Computed values

## LuMoO$_4$ in C2/c
r2SCAN, quasi-harmonic to first order results
average linear CTE at 300 K (r2SCAN): 7.1 ppm/K
mean linear CTE (300–1000 K, r2SCAN): 8.1 ppm/K
r2SCAN Grüneisen parameter γ at 300 K: 1.32
isochoric temperature derivative of pressure at 300 K from r2SCAN: 3.57 MPa/K

## AgIn$_3$P$_2$Se$_2$ in P-4m2
r2SCAN+rVV10, quasi-harmonic to first order results
average linear CTE at 300 K (r2SCAN): 2.3 ppm/K
mean linear CTE (300–1000 K, r2SCAN): 2.8 ppm/K
r2SCAN Grüneisen parameter γ at 300 K: 0.29
isochoric temperature derivative of pressure at 300 K from r2SCAN: 0.42 MPa/K

## Sr$_4$Os$_6$O$_{19}$ in I23
r2SCAN, quasi-harmonic to first order results
average linear CTE at 300 K (r2SCAN): 5.1 ppm/K
mean linear CTE (300–1000 K, r2SCAN): 5.9 ppm/K
r2SCAN Grüneisen parameter γ at 300 K: 0.86
isochoric temperature derivative of pressure at 300 K from r2SCAN: 2.02 MPa/K

## AlVO$_4$ in P-1
r2SCAN, quasi-harmonic to first order results
average linear CTE at 300 K (r2SCAN): 2.9 ppm/K
mean linear CTE (300–1000 K, r2SCAN): 4.4 ppm/K
r2SCAN Grüneisen parameter γ at 300 K: 0.44
isochoric temperature derivative of pressure at 300 K from r2SCAN: 1.04 MPa/K

## face-centered cubic Co
r2SCAN, quasi-harmonic to first order results
average linear CTE at 300 K (r2SCAN): 8.54 ppm/K
mean linear CTE (300–1000 K, r2SCAN): 9.0 ppm/K
r2SCAN Grüneisen parameter γ at 300 K: 1.47
isochoric temperature derivative of pressure at 300 K from r2SCAN: 5.24 MPa/K
measured: linear thermal expansion coefficient 12.3 10⁻⁶/K (cubic, 298 K); Co (P63/mmc): Grüneisen parameter 1.87 (298 K, from expansion, compressibility and heat capacity)

## ziesite (Cu$_2$V$_2$O$_7$)
r2SCAN, quasi-harmonic to first order results
average linear CTE at 300 K (r2SCAN): 2.9 ppm/K
mean linear CTE (300–1000 K, r2SCAN): 3.9 ppm/K
r2SCAN Grüneisen parameter γ at 300 K: 0.25
isochoric temperature derivative of pressure at 300 K from r2SCAN: 0.58 MPa/K
measured: linear thermal expansion coefficient -3.7 10⁻⁶/K (295 to 723 K, high-temperature X-ray diffraction)

## Fe$_5$Co$_2$ in R-3m
r2SCAN, quasi-harmonic to first order results
average linear CTE at 300 K (r2SCAN): 9.2 ppm/K
mean linear CTE (300–1000 K, r2SCAN): 9.9 ppm/K
r2SCAN Grüneisen parameter γ at 300 K: 1.62
isochoric temperature derivative of pressure at 300 K from r2SCAN: 5.27 MPa/K

## Cu13Al3 in Amm2
r2SCAN, quasi-harmonic to first order results
average linear CTE at 300 K (r2SCAN): 14.95 ppm/K
mean linear CTE (300–1000 K, r2SCAN): 15.7 ppm/K
r2SCAN Grüneisen parameter γ at 300 K: 2.04
isochoric temperature derivative of pressure at 300 K from r2SCAN: 6.62 MPa/K

## Ti$_2$Al$_4$C$_5$ in R-3m
r2SCAN, quasi-harmonic to first order results
average linear CTE at 300 K (r2SCAN): 7.2 ppm/K
mean linear CTE (300–1000 K, r2SCAN): 9.04 ppm/K
r2SCAN Grüneisen parameter γ at 300 K: 1.61
isochoric temperature derivative of pressure at 300 K from r2SCAN: 4.19 MPa/K

## GdB2C2 in P4/mbm
r2SCAN, quasi-harmonic to first order results
average linear CTE at 300 K (r2SCAN): 5.8 ppm/K
mean linear CTE (300–1000 K, r2SCAN): 7.3 ppm/K
r2SCAN Grüneisen parameter γ at 300 K: 1.19
isochoric temperature derivative of pressure at 300 K from r2SCAN: 2.69 MPa/K

## TiCoNi$_2$ in Amm2
r2SCAN, quasi-harmonic to first order results
average linear CTE at 300 K (r2SCAN): 10.2 ppm/K
mean linear CTE (300–1000 K, r2SCAN): 10.9 ppm/K
r2SCAN Grüneisen parameter γ at 300 K: 1.81
isochoric temperature derivative of pressure at 300 K from r2SCAN: 6.02 MPa/K

## CaThNb$_2$O$_8$ in C2
r2SCAN, quasi-harmonic to first order results
average linear CTE at 300 K (r2SCAN): 12.5 ppm/K
mean linear CTE (300–1000 K, r2SCAN): 13.6 ppm/K
r2SCAN Grüneisen parameter γ at 300 K: 1.79
isochoric temperature derivative of pressure at 300 K from r2SCAN: 4.35 MPa/K

## ScGeSi in Cmcm
r2SCAN, quasi-harmonic to first order results
average linear CTE at 300 K (r2SCAN): 13.5 ppm/K
mean linear CTE (300–1000 K, r2SCAN): 14.47 ppm/K
r2SCAN Grüneisen parameter γ at 300 K: 1.58
isochoric temperature derivative of pressure at 300 K from r2SCAN: 3.39 MPa/K

## Sc$_5$Si$_2$Te$_2$ in Cmce
r2SCAN, quasi-harmonic to first order results
average linear CTE at 300 K (r2SCAN): 12.8 ppm/K
mean linear CTE (300–1000 K, r2SCAN): 13.5 ppm/K
r2SCAN Grüneisen parameter γ at 300 K: 1.54
isochoric temperature derivative of pressure at 300 K from r2SCAN: 2.81 MPa/K

## ordered Hf$_{0.375}$Zr$_{0.625}$N in P-3m1
r2SCAN, quasi-harmonic to first order results
average linear CTE at 300 K (r2SCAN): 6.0 ppm/K
mean linear CTE (300–1000 K, r2SCAN): 7.1 ppm/K
r2SCAN Grüneisen parameter γ at 300 K: 1.73
isochoric temperature derivative of pressure at 300 K from r2SCAN: 4.63 MPa/K

## HfZr$_4$N$_4$ in I4/m
r2SCAN, quasi-harmonic to first order results
average linear CTE at 300 K (r2SCAN): 6.3 ppm/K
mean linear CTE (300–1000 K, r2SCAN): 7.3 ppm/K
r2SCAN Grüneisen parameter γ at 300 K: 1.61
isochoric temperature derivative of pressure at 300 K from r2SCAN: 4.10 MPa/K

## Ca$_2$Ni$_3$O$_8$ in C2/m
r2SCAN, quasi-harmonic to first order results
average linear CTE at 300 K (r2SCAN): 6.17 ppm/K
mean linear CTE (300–1000 K, r2SCAN): 7.9 ppm/K
r2SCAN Grüneisen parameter γ at 300 K: 0.98
isochoric temperature derivative of pressure at 300 K from r2SCAN: 2.62 MPa/K

## LaYAl4 in F-43m
r2SCAN, quasi-harmonic to first order results
average linear CTE at 300 K (r2SCAN): 11.45 ppm/K
mean linear CTE (300–1000 K, r2SCAN): 12.2 ppm/K
r2SCAN Grüneisen parameter γ at 300 K: 1.41
isochoric temperature derivative of pressure at 300 K from r2SCAN: 2.57 MPa/K

## Sr$_2$VO$_4$ in I4/mmm
r2SCAN, quasi-harmonic to first order results
average linear CTE at 300 K (r2SCAN): 12.6 ppm/K
mean linear CTE (300–1000 K, r2SCAN): 14.0 ppm/K
r2SCAN Grüneisen parameter γ at 300 K: 1.96
isochoric temperature derivative of pressure at 300 K from r2SCAN: 5.17 MPa/K

## CoSn-type NiIn
r2SCAN, quasi-harmonic to first order results
average linear CTE at 300 K (r2SCAN): 11.7 ppm/K
mean linear CTE (300–1000 K, r2SCAN): 12.3 ppm/K
r2SCAN Grüneisen parameter γ at 300 K: 1.72
isochoric temperature derivative of pressure at 300 K from r2SCAN: 4.02 MPa/K

## BaTi2O5 in C2
r2SCAN, quasi-harmonic to first order results
average linear CTE at 300 K (r2SCAN): 10.0 ppm/K
mean linear CTE (300–1000 K, r2SCAN): 11.1 ppm/K
r2SCAN Grüneisen parameter γ at 300 K: 1.50
isochoric temperature derivative of pressure at 300 K from r2SCAN: 3.77 MPa/K

## ZrPd2 in I4/mmm
r2SCAN, quasi-harmonic to first order results
average linear CTE at 300 K (r2SCAN): 10.74 ppm/K
mean linear CTE (300–1000 K, r2SCAN): 11.0 ppm/K
r2SCAN Grüneisen parameter γ at 300 K: 2.17
isochoric temperature derivative of pressure at 300 K from r2SCAN: 5.12 MPa/K

## θ-TaN
r2SCAN, quasi-harmonic to first order results
average linear CTE at 300 K (r2SCAN): 4.2 ppm/K
mean linear CTE (300–1000 K, r2SCAN): 5.24 ppm/K
r2SCAN Grüneisen parameter γ at 300 K: 1.57
isochoric temperature derivative of pressure at 300 K from r2SCAN: 4.49 MPa/K
measured: TaN (phase not stated): linear thermal expansion coefficient 3.6 10⁻⁶/K (300 to 973 K)

## HfTiN in I4$_1$md
r2SCAN, quasi-harmonic to first order results
average linear CTE at 300 K (r2SCAN): 5.2 ppm/K
mean linear CTE (300–1000 K, r2SCAN): 6.08 ppm/K
r2SCAN Grüneisen parameter γ at 300 K: 1.16
isochoric temperature derivative of pressure at 300 K from r2SCAN: 2.80 MPa/K